Computed values

Compound; Symmetry; System; Theory; Remark; Result; observed
Ni2GeO4; Fd-3m; -0.8% biaxial strain in the (001) plane; DFT (PBEsol); -; volume per atom 9.8 Å³/atom; -
InAl2AsP2; Cm; -; GW (G₀W₀@PBE); -; theoretical band gap 2.13 eV; -
ErYAg6; R-3m; -; SevenNet-l3i5 (machine-learned potential); -; formation energy per atom -0.23 eV/atom; -
Cd3S2Se; P2/m; (001) biaxial strain, ε = -2.4%; PBE+SOC; -; density of states within about 0.4 eV of the Fermi energy 0.086 states/eV per atom; -
HfTaNb2N4; P2/m; -; DFT (r2SCAN); doubtful: it includes the strain energy of another functional's geometry; formation energy per atom -1.33 eV/atom; -
hexagonal GaN; -; +1% biaxial strain parallel to (0001), zero out-of-plane strain; GFN1-xTB (tight binding); -; "strain energy per atom 1.913 meV/atom; mean in-plane stress (negative in compression) 2.284 GPa"; -
AuSn2; I4/mmm; -; DFT (PBEsol); -; "a-axis lattice constant 3.263 Å; c lattice constant 12.92 Å; calculated density 10.49 g/cc; ⟨dNN⟩ 2.982 Å; shortest Au–neighbor distance in the first coordination shell 2.982 Å; longest center-to-vertex distance in the Au coordination polyhedron 3.263 Å"; AuSn2 (Pbca): density = 10.168 g/cm³ (296.9 K, specific gravity of alloy at this composition)
IrPt3Ge2Si2; Pm; (001) biaxial strain, ε = +3%; rev-vdW-DF2; -; "density of states within about 0.2 eV of the Fermi energy 0.287 states/eV per atom; strain energy per atom 23.03 meV/atom; mean in-plane stress (negative in compression) 7.308 GPa"; -
HgZnS2; R3m; at 6 GPa; Stillinger-Weber (force field); -; volume per atom 21.0 Å³/atom; -
PbO; -; sheet; HSE03; -; E_vac − E_CBM 1.87 eV; -
geikielite (MgTiO3); R-3; (0001) biaxial strain, ε = -1%; DFT (PBE); doubtful; me* 3.92 m_e; -
CsLuC2O6; C2/c; +2% [100] uniaxial strain; r2SCAN+D4; -; me* 1.05 m_e; -
Cd2Bi2S4IBr; Cm; (001) biaxial strain, ε = +3.6%; DFT (r2SCAN); -; "longest center-to-vertex distance in the Cd coordination polyhedron 3.005 Å; strain perpendicular to the (001) plane -2.971 %"; -
PdSn; P63/mmc; -; LAK; -; volume per atom 21.6 Å³/atom; PdSn (Pnma): volume = 18.74 Å³/atom (diffraction)
half-Heusler TiPtSn; F-43m; -; hybrid DFT (HSE06); -; theoretical smallest valence-to-conduction band gap at the same k-point 2.230 eV; -
VWO5; Pmm2; -; DFT (r2SCAN); doubtful: it includes the strain energy of another functional's geometry; formation energy per atom -2.34 eV/atom; -